Calculated properties

At the r²SCAN level, Rb2LiGaF6 (P-3m1) shows a volume of 15.0 Å³/atom. Experiment gives Rb2LiGaF6 (R-3m) a volume of 14.17 Å³/atom (diffraction).